DFT results

(Mg, Si)-codoped w-AlN with Mg on 8.33% and Si on 8.33% of cation sites, (0001) film, biaxial strain ε = +3%, one quasi-random cation arrangement in an Al₄₀Mg₄Si₄N₄₈ cell by r2SCAN (remark: not checked against measurements) => lattice parameter a 3.206 Å, c lattice parameter 4.896 Å
vacancy-compensated Mg-doped wurtzite AlN (Mg on 18.8% of cation sites, vacancies on 6.25% of N sites), σ = 0, single SQS configuration, Al₃₉Mg₉N₄₅ by PBEsol (remark: not checked against measurements) => lattice parameter a 3.186 Å, c lattice parameter 5.007 Å
orthorhombic LuNiGe (Pnma), c > a > b by r2SCAN => lattice parameter a 6.709 Å, b lattice parameter 4.145 Å, unit-cell parameter c 7.160 Å
SrTiO₃-based perovskite alloy with 1 La on the Sr sublattice and 1 Al on the Ti sublattice per 4 formula units, lowest arrangement found, (111) film clamped to the lattice of SrRuO3, space group P1, pseudocubic axes a ≤ b ≤ c by LDA (remark: not checked against measurements; for one orientation of the dopants) => lattice parameter a 3.834 Å, b-axis lattice constant 3.835 Å, unit cell parameter c 3.856 Å, cell volume divided by the number of formula units 56.69 Å³, mean bridging-anion bond angle between neighbouring octahedra 169.1 °, largest departure of a unit-cell angle from 90° 0.9 °
Si/C co-substituted wurtzite Al₀.₇₅Sc₀.₂₅N (8.33% of cation sites Si, 8.33% of anion sites C), σ = 0, single SQS configuration, Al₃₂Sc₁₂Si₄C₄N₄₄ by r2SCAN (remark: not checked against measurements) => lattice parameter a 3.227 Å, c lattice parameter 4.991 Å
anatase TiO2, (101) film at -3% biaxial strain, space group C2/m, the ideal anatase cell's axes by r²SCAN+rVV10 (remark: not checked against measurements) => lattice parameter a 3.838 Å, b-axis lattice constant 3.662 Å, unit cell parameter c 9.420 Å, cell volume divided by the number of formula units 33.03 Å³, largest departure of a unit-cell angle from 90° 3.7 °
Al₀.₇₅Sc₀.₂₅N with 8.33% cation-site Gd doping in the layered-hexagonal (h-BN-type) phase, layers held planar, σ = 0, single SQS configuration, Al₃₂Sc₁₂Gd₄N₄₈ by PBEsol (remark: not checked against measurements) => lattice parameter a 3.463 Å, c lattice parameter 4.347 Å
wurtzite AlN with In on 25% of the cation sites, stress-free, one quasi-random Al36In12N48 cell by PBEsol (remark: not checked against measurements) => lattice parameter a 3.213 Å, c lattice parameter 5.171 Å
GaN with 25% cation-site Er doping in the layered-hexagonal (h-BN-type) phase, layers held planar, σ = 0, single SQS configuration, Ga₃₆Er₁₂N₄₈ by LDA (remark: not checked against measurements) => lattice parameter a 3.446 Å, c lattice parameter 4.672 Å
polar o-HfO₂ co-doped with cation-site Nb (12.5%) and anion-site N (6.25%), σ = 0, single SQS configuration, Hf₂₈Nb₄O₆₀N₄ by LDA (remark: not checked against measurements) => lattice parameter a 5.173 Å, b lattice parameter 4.960 Å, c lattice parameter 4.991 Å
layered hexagonal AlN co-doped with 25 cat% Zn and 12.5 cat% V, held flat, σ = 0, single SQS configuration, Al₃₀Zn₁₂V₆N₄₈ by r2SCAN (remark: not checked against measurements) => lattice parameter a 3.315 Å, c lattice parameter 4.322 Å
rock salt-type AlN:Zn,V (8.33% Zn, 4.17% V, relative to all cations), σ = 0, single SQS configuration, Al₄₂Zn₄V₂N₄₈ by r2SCAN (remark: not checked against measurements) => lattice parameter a 4.072 Å
cubic Rh (Fm-3m), constant negative pressure, P = −2 GPa by r2SCAN => lattice parameter a 3.809 Å; vs measured: Rh (fcc, Fm-3m) at ambient pressure: a = 3.796 Å (293 K)
(Ca, Si)-codoped w-AlN with Ca on 8.33% and Si on 8.33% of cation sites, (0001) film, biaxial strain ε = +2%, one quasi-random cation arrangement in an Al₄₀Ca₄Si₄N₄₈ cell by LDA (remark: not checked against measurements) => lattice parameter a 3.186 Å, c lattice parameter 4.924 Å
rutile cell of 12 TiO₂ formula units with 1 Ti replaced with Mg and 1 O atom removed, lowest-energy configuration found, zero stress, space group Pm, axes of the ideal rutile cell with a ≤ b by LDA (remark: not checked against measurements) => lattice parameter a 4.560 Å, b-axis lattice constant 4.560 Å, unit cell parameter c 2.937 Å, cell volume divided by the number of formula units 30.53 Å³, largest departure of a unit-cell angle from 90° 1.0 °
polar orthorhombic (Pca21) ZrO₂ with Ca on 3.12% of the cation sites and compensating vacancies on 1.56% of the O sites, (001) film, biaxial strain ε = -3%, one quasi-random cation arrangement in a Zr₃₁CaO₆₃ cell by r2SCAN (remark: not checked against measurements) => lattice parameter a 5.129 Å, b lattice parameter 4.924 Å, c lattice parameter 5.222 Å
hexagonal Zr₅ZnSb₃ (P6₃/mcm) by r2SCAN => lattice parameter a 8.636 Å, unit-cell parameter c 5.849 Å; vs measured: a = 8.607, c = 5.836 Å (Mn5Si3 type, Zn-filled)
tetragonal La₃V₂N₆ (I4/mmm) by r2SCAN => lattice parameter a 3.899 Å, unit-cell parameter c 20.020 Å; vs measured: a = 3.905, c = 20.215 Å (diffraction)
layered hexagonal (held flat) ZnO with Ti on 2.08% of the cation sites and compensating vacancies on 2.08% of the cation sites, stress-free, one quasi-random Zn46TiO48 cell by r²SCAN+rVV10 (remark: not checked against measurements) => lattice parameter a 3.414 Å, c lattice parameter 4.445 Å
Ca-doped polar orthorhombic (Pca2_1) ZrO₂ with Ca on 3.12% of cation sites, compensating vacancies on 1.56% and uncompensated vacancies on 1.56% of the O sites, σ = 0, single SQS configuration, Zr₃₁CaO₆₂ by PBEsol (remark: not checked against measurements) => lattice parameter a 5.254 Å, b lattice parameter 5.051 Å, c lattice parameter 5.084 Å
NaTl-type LiAl by RPBE => lattice parameter a 6.414 Å; vs measured: a = 6.37 Å (δ, cubic)
12.5% Ge-substituted polar orthorhombic ZrO₂ (space group Pca21), clustered dopant configuration, Zr₂₈Ge₄O₆₄ cell at its equilibrium lattice parameters by PBEsol (remark: not checked against measurements) => lattice parameter a 5.296 Å, b lattice parameter 4.999 Å, c lattice parameter 5.039 Å
hexagonal Al₀.₆₇Sc₀.₃₃N (layered, basal planes fixed flat) with 12.5% Be cation-site occupancy and a compensating N-site vacancy fraction of 4.17%, σ = 0, single SQS configuration, Al₂₆Sc₁₆Be₆N₄₆ by r2SCAN (remark: not checked against measurements) => lattice parameter a 3.410 Å, c lattice parameter 4.314 Å
B20 PtAl by RPBE => lattice parameter a 4.9447 Å; vs measured: a = 4.864 Å (cubic chiral B20 (FeSi type), 300 K, powder XRD)
AlN with 8.33% cation-site B doping in the layered-hexagonal (h-BN-type) phase, layers held planar, epitaxially strained to the (0001) plane of the wurtzite phase at -2% biaxial strain, single Al₄₄B₄N₄₈ SQS by LDA (remark: not checked against measurements) => lattice parameter a 2.985 Å, c lattice parameter 4.678 Å
rock salt AlN with B on 16.7% of the cation sites, stress-free, one quasi-random Al40B8N48 cell by r²SCAN+rVV10 (remark: not checked against measurements) => lattice parameter a 4.041 Å
polar orthorhombic HfO₂ with Sn substituting for 3.12% of the cations, σ = 0, single SQS configuration, Hf₃₁SnO₆₄ by HSE06 (remark: not checked against measurements) => lattice parameter a 5.250 Å, b lattice parameter 5.032 Å, c lattice parameter 5.063 Å
rutile cell of 8 TiO₂ formula units with 2 Ti replaced with Gd and 1 O atom removed, lowest-energy config. found, stress = 0, SG C2, ideal rutile axes, a ≤ b by r²SCAN+rVV10 (remark: not checked against measurements) => lattice parameter a 4.767 Å, b-axis lattice constant 4.767 Å, unit cell parameter c 3.158 Å, cell volume divided by the number of formula units 35.63 Å³, largest departure of a unit-cell angle from 90° 6.8 °
Y/V co-substituted Pca2₁ ZrO₂ (Y on 9.38% of cation sites, V on 9.38% of cation sites), σ = 0, single SQS configuration, Zr₂₆Y₃V₃O₆₄ by PBEsol (remark: not checked against measurements; the polar phase is strongly distorted) => lattice parameter a 5.310 Å, b lattice parameter 5.046 Å, c lattice parameter 5.092 Å
polar orthorhombic HfO₂ with Sn substituting for 6.25% of the cations, (111) film, biaxial strain ε = 0%, one quasi-random cation arrangement in a Hf₃₀Sn₂O₆₄ cell by r2SCAN (remark: not checked against measurements) => lattice parameter a 5.257 Å, b lattice parameter 5.024 Å, c lattice parameter 5.059 Å
cubic Pd₅Cu₅B₂ (F-43m) by r2SCAN => lattice parameter a 10.516 Å; vs measured: a = 10.527 Å (single crystal, single-crystal X-ray diffraction)
rock-salt MgO with 4 Be for Mg in 16 formula units, one quasi-random cell, (111) film at -1% biaxial strain, space group P1, pseudocubic axes a ≤ b ≤ c by LDA (remark: not checked against measurements; for one orientation of the dopants) => lattice parameter a 4.089 Å, b-axis lattice constant 4.090 Å, unit cell parameter c 4.122 Å, cell volume divided by the number of formula units 17.22 Å³, largest departure of a unit-cell angle from 90° 1.8 °